Simulation summary

compound  symmetry  system  method  remark  result  experiment
trigonal Ca3Pd9B2Ge  No. 147  Ca-site Cd (12-fold site), 1 in 9  PET-OMAD-S (machine-learned potential)  -  substitutional energy 1.0 eV  -
orthorhombic ErGa  No. 63  -  MACE-MPA-0 (machine-learned potential)  -  volume per atom 23 Å³ per atom  -
Au7AgGa2Sb2  I4/mmm  neutral C interstitial, 24-atom cell  r²SCAN  -  largest displacement of a host atom 1.052 Å  -
NbNiAl2  I-4m2  Cd substituting for Al (site 2 of 2), 5.56% Cd  MS1  -  N(E) within ~0.4 eV of EF 0.770 states/eV per atom  -
tetragonal EuGa4  No. 139  -  r²SCAN  -  volume per atom 20 Å³ per atom  volume = 20.94 Å³/atom (diffraction)
monoclinic ScSeS  No. 12  -  PET-MAD-S 1.6 (machine-learned potential)  -  wavenumber of the lowest-lying optical phonon at the Brillouin zone centre (negative if imaginary) 69.78 1/cm  -
monoclinic ordered Hg0.4Zn0.6Te  No. 8  -  LDA  doubtful: the gap is so narrow that the bands may be inverted  electron effective mass m* 0.02 m_e  -
monoclinic Gd2Ge2O7  No. 12  (110) surface, 5.5 Å film  r²SCAN  -  electron affinity (EA) 2.8 eV  -
orthorhombic Ir2Ni  No. 62  (001) surface, 7.9 Å film  r²SCAN  -  N(E) within ~0.2 eV of EF 1.626 states/eV per atom  -
Sr2AuZn5  P21/m  Pt substituting for Au, 1 in 4  PBEsol  -  N(E) within ~0.4 eV of EF 0.506 states/eV per atom  -
tetragonal WMo2Cr  No. 99  (110) surface, 4.3 Å film  r²SCAN  -  N(E) within ~0.2 eV of EF 1.120 states/eV per atom  -
rhombohedral Zr2TaSe6  No. 148  -  r2SCAN+rVV10+SOC  doubtful: the average over energy may be far from the value at the Fermi level itself, and can even change the other way  N(E) within ~0.2 eV of EF 0.400 states/eV per atom  -
La2MnRh4B4  C2/m  -  MACE-MPA-0 (machine-learned potential)  -  bulk elastic modulus 162 GPa  -
tetragonal InSn2Sb3  No. 139  Sb-site S (next to 1 In and 5 Sn), 1 in 15  PBEsol  doubtful  N(E) within ~0.4 eV of EF 0.464 states/eV per atom  -
hexagonal Zr4GeC2S  No. 187  (11-20) surface, 8.4 Å film  r2SCAN+D3(BJ)  doubtful: it includes the strain energy of another functional's geometry  surface energy σ 2.4 J m⁻²  -
Ti2SnN  R3m  (11-20) surface, 7.7 Å film  HSE06  -  N(E) within ~0.2 eV of EF 0.364 states/eV per atom  -